First-principles data

According to r²SCAN, a neutral Al vacancy (site 1 of 7) in Al7P3As4 (R3m) (56-atom cell) has a mean outward shift of the defect site's first shell of neighbours of -0.004 Å and a largest shift of a host atom of 0.077 Å.
At the PBEsol level, Ni₃CuIr₄ (Fmm2) shows a density of states within about 0.4 eV of the Fermi level of 1.272 states/eV per atom and an energy of mixing from IrNi and IrCu in the Pmmn structure of 6.639 meV/atom.
At the DD-r²SCANH level, Al substituting for In in In2S3 (R-3c) (1 in 12) shows a calculated widest gap near the Fermi level of 1.864 eV and a calculated gap between filled and empty levels of 1.864 eV. Experiment gives undoped In2S3 (beta, tetragonal, I41/amd) a band gap of 2.0 eV (single crystal, optical absorption).
At the ADP (force field) level, Cu₅Ta (P4/mmm) shows a volume of 12.9 Å³/atom.